Computed values

- trigonal Hf3N6Nb2Zr (space group P3m1): DFT-PBE average volume per atom 11 A^3/atom
- Sc2Nb2AuAg (space group P-1), P-1 order: DFT-PBE average volume per atom 20 A^3/atom
- rhombohedral Cl9Tl5 (space group R-3c), P = 6 GPa: DFT-PBEsol average volume per atom 23 A^3/atom
- tetragonal O4SiZn2 (space group I-42d), -2% (001) biaxial strain: DFT-PBEsol average volume per atom 11 A^3/atom [expt.: unstrained O4SiZn2 (R-3): volume 12.52 Å³/atom (diffraction)]
- orthorhombic GeHf2O6 (space group C222), +1.5% (100) biaxial strain: DFT-PBEsol average volume per atom 22 A^3/atom
- monoclinic HfO4V (space group P2_1): DFT-PBEsol average volume per atom 10 A^3/atom
- orthorhombic HfO4Sn (space group Cmmm), -0.5% (001) biaxial strain: DFT-PBEsol average volume per atom 12 A^3/atom
- cubic AlCo2O4 (space group Fd-3m): MACE-MPA-0 (machine-learned potential) average volume per atom 10 A^3/atom
- cubic Cu (space group Fm-3m), +3% (110) biaxial strain: DFT-r2SCAN average volume per atom 12 A^3/atom [expt.: unstrained Cu (Fm-3m): volume 11.60 Å³/atom (diffraction)]
- cubic PbHfO3 (space group Pm-3m): PET-OMat-S (machine-learned potential) average volume per atom 14 A^3/atom [expt.: PbHfO3 (Pbam): volume 14.12 Å³/atom (diffraction)]
- trigonal AuCuSn2 (space group P-3m1), uniaxial strain ∥ [0001]: -2.4%: PET-OMAD-S (machine-learned potential) average volume per atom 20 A^3/atom
- monoclinic MoN4Nb2Zr (space group Cm), +2% (100) biaxial strain: DFT-PBE average volume per atom 11 A^3/atom